DFT results

- CsRbPbSnCl6 (P2/m): PET-OMat-S (machine-learned potential) bulk modulus 21 GPa
- InGaN2 (P-4m2), Sn substituting for In, under -0.5% of biaxial strain in the (001) plane (on the ordered crystal's own axes), 1 in 8: PBE+D3(BJ) (remark: doubtful: it includes the strain energy of another functional's geometry) substitution energy E_sub 0.62 eV
- Li2GeTeO6 (R3), neutral V_Te center, 40 atoms per supercell: r2SCAN total spin magnetic moment of the cell 6 μ_B, maximum site-projected spin moment 0.690 μ_B
- WSTe (P63mc), 2D slab, 2L: r2SCAN+rVV10 (remark: doubtful) CBM depth below vacuum 3.06 eV
- Janus SnSSe (P3m1), 2D slab, 3L: r2SCAN+rVV10 (remark: doubtful) ionization energy 6.71 eV
- Ge7C (P-43m), B_C center, sublattice concentration 1/4: PBEsol (remark: doubtful) density of states within about 0.4 eV of the Fermi energy 0.144 states/eV per atom
- Ga4AlP5 (Imm2), (100) surface, 7.8 Å film: revPBE ionization energy 5.42 eV
- germanium (I41/amd), neutral O_i center, (001) biaxial strain ε = +0.5%, 32-atom cell, relative to the pure elements: MACE-MPA-0 (machine-learned potential) E_form -1.26 eV
- NiAs-type chromium monotelluride(11-20) surface, film thickness 6.1 Å: r2SCAN (remark: doubtful: it includes the strain energy of another functional's geometry) surface energy σ 0.52 J m⁻²
- Cr3AlO4Cl4, sheet: HSE06 (remark: doubtful) ionization energy 7.68 eV
- sulvanite-type copper tantalum sulfide (P-43m): HSE06 calculated largest energy gap near the Fermi level 2.985 eV, calculated HOMO-LUMO gap 2.985 eV; vs experimental value: band gap = 2.83 eV (powder, optical spectroscopy)
- Ti3Co3GeSi2 (P-62m): PBE formation energy from the elements -0.67 eV/atom
- Ti2WSi6, (100)-cut slab, ~8 Å thick ({001} of the parent tetragonal lattice): r2SCAN vacuum work function 4.23 eV
- bcc gold(111) surface, film thickness 7.5 Å: PBE (remark: doubtful: it includes the strain energy of another functional's geometry) surface energy σ 0.85 J m⁻²; vs experimental value: Au (fcc, Fm-3m): mean surface energy = 1.4 J/m² (solid surface tension)
- Ti6CN5 (P-1), B_N center (site 1 of 3), sublattice concentration 1/10: r2SCAN substitution energy E_sub 2.68 eV
- Sb2SeTe2 (R3m), 2D slab, 3L: r2SCAN+rVV10 (remark: doubtful) ionization energy 5.55 eV